Computed values

GeSiC2 (P3m1), ε_biax = +1.2% in the (11-20) plane
functional: GGA-PBEsol
remark: without LO-TO splitting
top zone-centre optical mode: 771 1/cm

2H-molybdenum ditelluride (P6_3/mmc)
functional: r²SCAN+rVV10
CBM effective mass: 0.51 m₀

K2AgBiI6 (Fm-3m), at 2 GPa
functional: GGA-PBE
hole eff. mass (directional harmonic avg.): 0.289 m₀

tungsten mononitride (WN) (P6_3/mmc)
functional: GGA-PBE
cell volume per atom: 10.3 Å³ per atom
measured: WN (P-6m2): volume 10.23 Å³/atom (diffraction)